Simulation summary

| crystal | symmetry | case | method | remark | result | experimental value |
|---|---|---|---|---|---|---|
| Th2Zn17-type Th2Co17 | - | transition: Curie | r²SCAN disordered spins, mean field | - | mean-field Curie temperature from disordered spins 1926 K | - |
| LiYbAs (lithium ytterbium arsenide) | P63/mmc, No. 194 | - | r2SCAN | - | volume 19.7 Å³/atom | - |
| YCoC4 (yttrium cobalt carbide) | I41/amd, No. 141 | - | the learned potential PET-OMATPES, at its own relaxed structure and not DFT's | - | volume, as a learned potential alone relaxes it 11.56 Å³ per atom; formation energy, as a learned potential alone relaxes it 0.097 eV per atom; energy above rivals, as a learned potential alone relaxes it 372 meV per atom | - |
| Na3BS3 | R-3c | - | PBE | - | shear modulus 6.2 GPa; Young's modulus 17 GPa | - |
| Fe3VO6 (iron vanadium oxide) | Pc, No. 7 | - | r²SCAN+U | - | calculated band gap 1.20 eV | - |
| NiWO4 | P2/c | bands: r2scan | r2SCAN | - | width W of the frontier d bands 1.08 eV; strongest hopping in the frontier d bands 0.125 eV; spread of the frontier d orbitals' levels 0.01 eV | - |
| AgCl2 (silver chloride) | Pnnm, No. 58 | - | r2SCAN | - | density 3.87 g/cm³; cohesive energy 2.34 eV/atom | - |
| Heusler Co2TiAl | - | - | r2SCAN | - | density 6.49 g/cm³; energy above competing phases -86 meV/atom; cohesive energy 5.04 eV/atom; states at Fermi level 0.25 per eV per atom | - |
| Mn2Co4GaSn intermetallic | P4/mmm, No. 123 | - | r2SCAN | - | magnetic moment 1.22 μB/atom | - |
| CsK2CrO4 (cesium potassium chromium oxide) | I-42m, No. 121 | - | r²SCAN+U | - | formation energy -1.97 eV/atom | - |
| Sr3CrOsO7 (strontium chromium osmium oxide) | I4mm, No. 107 | - | r2SCAN | - | largest atomic moment 2.15 μB; magnetisation 0.00 T; size of the spin polarisation at Fermi level 0.0 %; lead of parallel spins over the best other order -137.7 meV per magnetic atom | - |
| Br1 I1 Yb1 | P3m1, No. 156 | - | r²SCAN+rVV10 | - | calculated band gap 0.93 eV | - |
| TmLuS3 (thulium lutetium sulfide) | R3, No. 146 | - | r2SCAN | - | density 5.87 g/cm³; energy above competing phases 17 meV/atom | - |
| PmLuO3 (promethium lutetium oxide) | Cm, No. 8 | - | PBEsol | - | volume 13.9 Å³/atom | - |
| EuHfS3 (europium hafnium sulfide) | Pnma, No. 62 | - | r2SCAN | - | largest atomic moment 6.75 μB; magnetisation 0.00 T; lead of parallel spins over the best other order -5 meV per magnetic atom | - |
| CrVO4 (chromium vanadium oxide) | I41md, No. 109 | - | PBE | - | magnetic moment 0.50 μB/atom | - |
| Ba2Mg4PtZn3 intermetallic | P4mm, No. 99 | - | r2SCAN | - | formation energy -0.32 eV/atom | - |
| Cs2ThF6 | P-3 | - | HSE06 | - | formation energy -3.67 eV/atom | - |
| V2O5 (vanadium oxide) | Fdd2, No. 43 | - | r2SCAN | - | density 2.16 g/cm³; cohesive energy 5.79 eV/atom | V2O5 (Pmmn): density = 3.352 g/cm³ (295.75 K, pyknometry), cohesive energy = 5.68 eV per atom (atomization enthalpy at 298 K, from measured heats, thermochemical cycle) |
| Ba2AlTaO6 (barium aluminum tantalum oxide) | Fm-3m, No. 225 | - | HSE06 | - | calculated band gap 5.18 eV | - |
| AlBC | Cmcm | - | PBE | - | volume 9.3 Å³/atom | - |
| LaRh2Cu3 | P6/mmm | - | r2SCAN | - | shear modulus 37 GPa; Young's modulus 102 GPa | - |
| Bi2 I1 La1 O4 | P4/mmm, No. 123 | spin-restricted | PBE | - | volume 20.1 Å³/atom | Bi2 I1 La1 O4 (P4/mmm): volume = 19.32 Å³/atom (diffraction) |
| CeYb3ThO5 | R3m | - | r²SCAN+U | the magnetic order is undecided | largest atomic moment 0.76 μB; magnetisation 0.02 T; size of the spin polarisation at Fermi level 38 % | - |
| Na11HgMo4F22 (sodium mercury molybdenum fluoride) | P-1, No. 2 | - | r²SCAN+U | - | magnetic moment 0.00 μB/atom | - |
| TaRe2B | Cmcm | - | PBE | - | magnetic moment 0.00 μB/atom | - |
| Sc3Sn | Pm-3m | - | r2SCAN | - | density 4.57 g/cm³; energy above competing phases 7 meV/atom; cohesive energy 4.34 eV/atom; states at Fermi level 0.63 per eV per atom | - |
| PaMnSi3 | I4mm | - | r2SCAN | - | formation energy -0.39 eV/atom | - |
| Gd2LuCoS6 (gadolinium lutetium cobalt sulfide) | P21/c, No. 14 | - | r2SCAN | the magnetic order is undecided | largest atomic moment 6.97 μB; magnetisation 0.81 T; lead of parallel spins over the best other order 0.0 meV per magnetic atom | - |
| La2Pd3Ge5 | Ibam | - | r2SCAN | - | formation energy -0.82 eV/atom | - |
| ScIr4Al8 | I4/mmm | - | PBE | - | volume 15.7 Å³/atom | - |
| Ta2Nb2B3C | Cmcm | - | PBE | - | magnetic moment 0.00 μB/atom | - |